Simulation summary

Crystal; Space group; experiment; Functional; Debye temperature (elastic) [K]
GaGeSb; R-3m; -; DFT-LDA; 272.6
scandium indium bismuth sulfide Sc6InBi2S3; C2/m; -; DFT (PBEsol); 268.6
NbVN2; P3m1; -; HSE06 hybrid DFT; 461.1
MgZn2SeTe2; P3m1; -; DFT (PBEsol); 213.0
nickel antimonide Ni3Sb; I4/mmm; -; HSE06 hybrid DFT; 301.8
Zr3Nb3Ir2; Pmm2; -; DFT (PBEsol); 310.5
CoTe2; Pnnm; Debye temperature 273 K (from heat capacity below 7 K, on a single crystal); DFT (PBEsol); 295.4
WRu2Ag intermetallic; Cmcm; -; DFT (PBEsol); 343.6
strontium magnesium selenide Sr2MgSe3; P-3m1; -; DFT (PBEsol); 277.4
Zr2TiNi; P4/mmm; -; DFT-LDA; 323.8
barium tin nitride BaSnN2; I-42d; -; SOGGA; 286.2
lithium tetraselenophosphate; I-42m; -; optPBE-vdW; 212.3
NaGe2H3O5; P1; -; HSE06 hybrid DFT; 307.3
tantalum palladium sulfide TaPdS2; P-6m2; -; DFT (PBEsol); 318.1
rubidium dibromoiodate; R-3m; -; HSEsol; 99.01
Ba2CuZn intermetallic; R3m; -; r²SCAN+D3(BJ); 107.0
HfCdGa2 intermetallic; P4/mmm; -; DFT (PBEsol); 287.8
Nb10AgAu; C2/m; -; r2SCAN meta-GGA; 299.6
Sr6Te5Se; C2/m; -; PET-OMAD-S (machine-learned potential); 210.5
HgCd2S2Se; I-4m2; -; r2SCAN meta-GGA; 182.9
Hf4CN3; Pmmm; -; DFT (PBEsol); 534.2
magnesium selenate; Pmn21; -; PET-OMAD-S (machine-learned potential); 458.6
Ca2SnSe2S2; Pbam; -; DFT-LDA; 317.4
Cr5Ta intermetallic; P6/mmm; -; r2SCAN meta-GGA; 354.2
CaMg2PAs; P3m1; -; DFT (PBEsol); 435.8
Ca2AuPd intermetallic; P4/mmm; -; DFT (PBEsol); 227.8
yttrium lutetium vanadium oxide YLuV2O8; I-4; -; DFT (PBEsol); 475.9
WNi2Ag; P4/mmm; -; DFT (PBEsol); 350.5
yttrium scandium copper silicide Y3ScCu4Si4; C2/m; -; PET-OMat-S (machine-learned potential); 431.8
La2PdCu intermetallic; P4/mmm; -; DFT (PBEsol); 158.4
RhAl3 intermetallic; Pmmn; -; PET-OMat-S (machine-learned potential); 363.9
barium palladium hydride BaPdH6; R-3m; -; PBEsol+SOC; 301.8